| formula | space group | case | method | remark | result | measured |
|---|---|---|---|---|---|---|
| trigonal GeS | P3m1, no. 156 | 2D sheet, 3 layers thick | r²SCAN+rVV10 | - | calculated bandgap energy 1.11 eV | GeS (Pnma): band gap 1.6 eV (nanostructure, 60 layers, absorption edge) |
| MnSbTe | P3m1 | sheet, 1 layer | r²SCAN+rVV10 | - | density of electronic states g(E) within roughly 0.2 eV on either side of the Fermi level 0.420 states/eV per atom; near-EF spin polarization 11.64 %; maximum atom-resolved spin moment 3.450 μB | - |
| triclinic Se₁₈S₈I | P1, no. 1 | far configuration | BEEF-vdW | doubtful: it includes the strain energy of another functional's geometry | defect pairing energy (negative when pairing is favourable) -0.259 eV | - |
| tetragonal Zr₅Te₄ | I4/m, no. 87 | Ti_Zr (7-fold site), sublattice concentration 1/15 | PBEsol | - | substitution energy 0.47 eV | - |
| monoclinic IrCs₄S₄ | C2/m, no. 12 | - | r2SCAN | not the ground state | mean atomic volume 36.0 Å³ per atom | - |
| double perovskite CaHe₂ZrF₆ | - | neutral V_Ca, 40-atom simulation cell | LDA | doubtful: the cell's symmetry or starting geometry may have kept it from a lower structure | maximum atom-resolved spin moment 0.219 μB | - |
| tetragonal AlAu₃Mn₂ | P4mm, no. 99 | Cd_Au (next to 4 Al, 1 Au and 5 Mn), sublattice concentration 1/12 | HSE06 | doubtful: it includes the strain energy of another functional's geometry | substitution energy 1.13 eV | - |
| (0001)-oriented trigonal Cu₂Ni₂Co surface | P3̄m1, no. 164 | slab thickness = 10.2 Å | r²SCAN+rVV10 | doubtful: it includes the strain energy of another functional's geometry | specific surface energy 1.87 J/m² | - |
| (100)-oriented tetragonal NiAg₂Sr₂O₂Se₂ surface | I4/mmm, no. 139 | slab thickness = 5.9 Å | HISS | doubtful | E_vac − E_CBM 3.34 eV | - |
| monoclinic CuAsO₂ | C2, no. 5 | - | r2SCAN | - | G_Hill 29.75 GPa; Young's modulus (Voigt–Reuss–Hill average) 73.31 GPa; Hill-averaged Poisson ratio 0.232; speed of sound (longitudinal, polycrystalline) 4.208 km/s; transverse sound velocity vt of the polycrystalline aggregate 2.485 km/s; ΘD (elastic) 334.7 K | - |
| tetragonal Al₅Co | I4/mcm, no. 140 | Fe_Co, sublattice concentration 1/4 | HISS | - | density of electronic states g(E) within roughly 0.4 eV on either side of the Fermi level 0.252 states/eV per atom | - |
| Pt3NiO8 | - | neutral O vacancy (next to 1 Ni and 2 Pt) in a sheet, 36-atom cell | AM05 | doubtful: the cell isn't fully relaxed | E_vac − E_CBM 6.65 eV | - |
| tetragonal AlAg₅ | P4/mmm, no. 123 | neutral Al_Ag (site 3 of 3), Ag-rich case, periodic cell with 24 atoms | HSE06 | doubtful: it includes the strain energy of another functional's geometry | defect formation energy -0.17 eV | - |
| rhombohedral BiCd₂AcO₆ | R3, no. 146 | Ag_Cd (site 2 of 2), sublattice concentration 1/6 | PBEsol | doubtful: the moment doesn't fit the electron count, so bands are partly filled on this k-mesh | net spin magnetic moment per cell 1.121 μB; maximum atom-resolved spin moment 0.409 μB | - |
| tetragonal NiCoPt₂Fe₆Mn₆ | I4mm, no. 107 | - | TASK | - | magnetization M 2.79 μB/atom | - |
| (112̄0)-oriented rhombohedral Ag₃Pt surface | R3̄m, no. 166 | slab thickness = 4.2 Å | r²SCAN+SOC | - | density of electronic states g(E) within roughly 0.2 eV on either side of the Fermi level 0.528 states/eV per atom | - |
| monoclinic Ti₂NbHf₃C₆ | C2/m, no. 12 | neutral Nb_Hf (site 1 of 2), 24-atom simulation cell | PBEsol | - | density of electronic states g(E) within roughly 0.4 eV on either side of the Fermi level 0.242 states/eV per atom | - |
| tetragonal ordered Mg₀.₂₅Cd₀.₇₅Te | I4̄2m, no. 121 | neutral Oᵢ, 40-atom supercell, elemental reference states | MACE-MPA-0 (machine-learned potential) | - | defect formation energy -0.80 eV | - |
| Mo2STe3 | P3m1 | neutral Te vacancy (site 4 of 6), 36-atom cell, from the pure elements | LDA | doubtful: it includes the strain energy of another functional's geometry | defect formation energy 2.66 eV | - |
| (101̄0)-oriented trigonal Pb₂GaLiO₆ surface | P3̄1m, no. 162 | slab thickness = 18.7 Å | HSEsol | - | calculated lowest direct band-gap energy E_dir 1.074 eV | - |
| triclinic ordered InSe₀.₇₅S₀.₂₅ | P1, no. 1 | - | vdW-DF3-opt2 | doubtful: it includes the strain energy of another functional's geometry | formation energy referenced to the C2/m phases of InSe and InS 3.693 meV atom⁻¹ | - |
| In7P2As2Sb3 | P1 | Sn substituting for Sb (site 1 of 3), 1 in 6 | HSE06 | - | calculated highest occupied to lowest unoccupied eigenvalue gap 0.000 eV | - |
| Sc3Zr3FeBi2 | P-62m | W substituting for Zr, 11.1% W | r2SCAN | doubtful: the cells may differ in a second way, such as a distortion that only some of them made, so their differences needn't come from the stated change | doped-site bond distance d_avg, averaged over the 2 nearest neighbours 2.322 angstrom | - |
| NbCo3Al2 | P4/mmm | - | PBEsol | - | density of electronic states g(E) within roughly 0.4 eV on either side of the Fermi level 0.608 states/eV per atom | - |